Simulation summary

GGA-PBEsol gives AuBaTe₃Y (#63) a formation energy of -1.25 eV per atom.
GGA-PBEsol gives NbPdSi (#189) a formation energy of -0.70 eV per atom.
r²SCAN gives Pt₂RhRu₃ (#156) a formation energy of -0.01 eV per atom.
r²SCAN predicts that CsH2PO4 (Fdd2) has a formation energy of -2.00 eV per atom. In experiments on CsH2PO4 (P21/m), the formation enthalpy is -374 kcal/mol (298 K).
GGA-PBEsol predicts that Cu₂MgSiTe₄ (#31) has a formation energy of -0.23 eV per atom.
vdW-DF2 predicts that Sr2Ag6Sn (P-3m1) (remark: doubtful: it includes the strain energy of another functional's geometry) has a formation energy of -0.24 eV per atom.
r2SCAN+SOC predicts that La5Ag4Al (P4/mmm) (remark: doubtful: it includes the strain energy of another functional's geometry) has a formation energy of -0.29 eV per atom.
HSE predicts that calcium pyroniobate (#12) has a formation energy of -3.03 eV per atom. As measured, Ca2Nb2O7 (P21) has a formation enthalpy of -3346 kJ/mol (298.15 K).
PBEsol+D3(BJ) predicts that As₄BCs₆Ga (#5) has a formation energy of -0.51 eV per atom.
LAK predicts that trimagnesium dibismuthide (#167) (remark: doubtful: it includes the strain energy of another functional's geometry) has a formation energy of -0.08 eV per atom. In experiments on Mg3Bi2 (P-3m1), the formation enthalpy is -126.8 kJ/mol.
optPBE-vdW gives AgCo₇Cu₂ (#38) (remark: doubtful: it includes the strain energy of another functional's geometry) a formation energy of 0.17 eV per atom.
rVV10 gives Ir3PtCu4 (C2/m) (remark: doubtful: it includes the strain energy of another functional's geometry) a formation energy of 0.18 eV per atom.